DFT results

formula, space group, system, theory, remark, result, experimental value
silica, -, "(100) film, about 8 Å thick", HSE06@PBE, -, ionization potential (IP) 10.0 eV, -
CaMgHf2P4, P4/mmm, "neutral Ca interstitial, 32-atom cell, from the pure elements", AM05, doubtful: it includes the strain energy of another functional's geometry, E_f 0.8 eV, -
ordered SnS1.5Se0.5, "P3m1, No. 156", "neutral V_S (site 5 of 6), 36-atom cell", PBE0@PBE, -, calculated widest band gap in the vicinity of the Fermi level 1.771 eV; calculated E_LUMO − E_HOMO 1.771 eV, -
Zn3CdO4, P-43m, -, r²SCAN, doubtful: it includes the strain energy of another functional's geometry, ΔHf -1.5 eV/atom, -
La2CoIn8, "P4/mmm, No. 123", -, r²SCAN, -, lattice parameter along the a axis 4.679 Å; cell parameter along the c axis 12.45 Å, -
Bi2O2Se, I4/mmm, "(101) surface, 3.7 Å film", r²SCAN, -, ionization potential (IP) 5.3 eV, "Bi2O2Se (I4/mmm): ionisation energy 5.1 eV (n-type, valence band level)"
ordered CdSe0.2Te0.8(010) surface, "R3m, No. 160", 9.1 Å film, r²SCAN, -, ionization potential (IP) 5.6 eV, -
Ge2N2O, "Cmc21, No. 36", "neutral V_N, 30-atom cell, from the pure elements", PBE, doubtful: it includes the strain energy of another functional's geometry, E_f 2.3 eV, -
Na3BP2, "P21/c, No. 14", "Se_P (site 2 of 2), 1 in 8", vdW-DF-cx, -, substitution energy E_sub 0.3 eV, -
KAgSb2S4, C2, "(100) surface, 17.1 Å film", r²SCAN+D4, -, ionization potential (IP) 5.1 eV, -
CoAg, P-6m2, "(11-20) surface, 6.8 Å film", PBE, -, WF 4.3 eV, -
Mg3CuO4, "Pm-3m, No. 221", "neutral V_O (next to 6 Mg), 32-atom cell", LDA, -, density of states within about 0.4 eV of the Fermi energy 0.253 states/eV per atom, -
CoNiCu, "I4mm, No. 107", -, PET-OMat-S (machine-learned potential), -, lowest zone-centre optic mode frequency (negative when imaginary) 157.8 1/cm, -
ordered Ga0.5Al0.5Sb(11-20) surface, "R3m, No. 160", 8.7 Å film, PBE, -, ionization potential (IP) 4.5 eV, -
arsenic telluride, -, sheet, PBE, -, lattice parameter along the a axis 4.039 Å; lattice constant b 10.20 Å; z_max − z_min of the atomic positions 6.090 Å, -
titanium dioxide(001) surface, "Pnma, No. 62", 18.0 Å film, PBEsol, -, calculated Eg^dir 2.811 eV, "bulk TiO2 (anatase, I41/amd): smallest direct gap 3.98 eV (experiment quoted from earlier work)"